We ran HSE06 on YTaN₂O (Pmc2₁) (at 5 GPa) and found that its theoretical band gap is 3.56 eV. When YTaN2O (alloy, Pnma) at ambient pressure is measured, the band gap is 2.1 eV (diffuse reflectance).